Computed values

## monoclinic LaAlTa2S8 in Cm, No. 8
DFT-PBE results
calculated band-gap energy: 1.0 eV

## K2NiF4-type La2NiO4, at 2 gigapascals
DFT-PBE results
calculated band-gap energy: 0.0 eV
measured: La2NiO4 (K2NiF4 type, I4/mmm) at ambient pressure: band gap = 4.0 eV

## tetragonal Sc2GaN3 in P4/mmm, No. 123, using the Sc2AlN3 cell parameters
HSEsol results
calculated band-gap energy: 1.1 eV

## tetragonal ZrSi5N8 in I-4, No. 82
GFN1-xTB (tight binding) results
calculated band-gap energy: 1.8 eV

## tetragonal MgTa2O6 in P42/mnm, No. 136, uniaxial strain ∥ [001]: +0.8%
PW91 results
calculated band-gap energy: 3.0 eV
measured: unstrained MgTa2O6 (P42/mnm): band gap = 4.28 eV (absorption edge in optical transmission)

## monoclinic Sn2PtS5Se in Cm, No. 8
DFT-PBE results
calculated band-gap energy: 0.8 eV

## rhombohedral TaNb3C3 in R3m, No. 160, biaxially strained by +1% in the (0001) plane
DFT-r2SCAN results
calculated band-gap energy: 0.0 eV

## orthorhombic ordered Hf0.5Ti0.5Si in Pmc21, No. 26, uniaxial strain ∥ [100]: -1.2%
DFT-PBEsol results
calculated band-gap energy: 0.0 eV

## rhombohedral BeGeP2 in R3m, No. 160, using the BeGeAs2 cell parameters
DFT-PBEsol results
calculated band-gap energy: 0.0 eV

## fluorite CaF2
GW (G₀W₀@PBE) results
calculated band-gap energy: 10.7 eV
measured: optical gap = 11.11 eV (single crystal, synchrotron normal-incidence reflectance)

## IrPtCu9Al in Imm2, -3% biaxial strain in the (001) plane
PW91 results
calculated band-gap energy: 0.0 eV

## orthorhombic GaN in Fmm2, No. 42, at 1.5 gigapascals
rVV10 results
calculated band-gap energy: 0.6 eV
measured: GaN (phase not stated) at ambient pressure: band gap = 3.5 eV (300 K, direct, approximate)

## rhombohedral Mg2PBr in R3m, No. 160, using the Mg2PI cell parameters
GW (G₀W₀@PBE) results
calculated band-gap energy: 1.4 eV

## YTiCoNi in Pmc21, on the lattice of YScCoNi
DFT-PBE results
calculated band-gap energy: 0.0 eV

## trigonal ordered ZnS0.5Se0.5 in P3m1, No. 156, at 2 gigapascals
DFT-PBE results
calculated band-gap energy: 1.4 eV

## trigonal Al5GaN4As2 in P31m, No. 157
DFT-PBEsol results
calculated band-gap energy: 0.2 eV

## 3C-AlN
DFT-HSE06 results
calculated band-gap energy: 4.6 eV
measured: band gap = 5.4 eV (zincblende, 298 K)

## cubic Ir3CdN in Pm-3m, No. 221
HSEsol results
calculated band-gap energy: 0.0 eV

## monoclinic Ta2Mo2S5Se3 in Pm, No. 6
DFT-PBE results
calculated band-gap energy: 0.0 eV

## rhombohedral CaAl2ZrO6 in R32, No. 155
HSE06@PBE results
calculated band-gap energy: 5.7 eV

## monoclinic ordered Ge1.5Si1.5N4 in Pm, No. 6
HSE06@PBE results
calculated band-gap energy: 4.8 eV

## B1 LiF
DFT-HSE06 results
calculated band-gap energy: 11.6 eV
measured: band gap = 13.7 eV (single crystal, optical absorption)

## trigonal CdCu2O3 in P3m1, No. 156
WC results
calculated band-gap energy: 0.0 eV

## monoclinic La8N4S3Se3 in Pm, No. 6
DFT-r2SCAN results
calculated band-gap energy: 1.2 eV

## Ti9Nb in P-6m2, +3% uniaxial strain along [0001], other dimensions held
DFT-r2SCAN results
calculated band-gap energy: 0.0 eV
measured: unstrained Nb0.1Ti0.9 (alloy): band gap = 0 eV (a metal, no gap)

## trigonal Na2Li2TeSe3 in P3m1, No. 156
PBE+D3(BJ) results
calculated band-gap energy: 0.0 eV

## orthorhombic LaBa2NbO6 in Amm2, No. 38
DFT-PBE results
calculated band-gap energy: 2.6 eV

## rhombohedral MgZnSn2O6 in R3, No. 146, at 6 gigapascals
HSE06@PBE results
calculated band-gap energy: 4.0 eV

## PbSb2Te4, sheet
DFT-r2SCAN results
calculated band-gap energy: 1.0 eV

## orthorhombic K2PbSnICl5 in Pmmm, No. 47
DFT (LDA) results
calculated band-gap energy: 0.9 eV

## CdTeMoO6, sheet, +3% uniaxial strain in its plane, at right angles to a shortest lattice vector
PBE0@PBE results
calculated band-gap energy: 5.4 eV

## 21R-SiC in R3m
DFT (LDA) results
calculated band-gap energy: 0.0 eV
measured: band gap = 2.86 eV (21R, 4.2 K, indirect, exciton gap (exciton binding energy not added))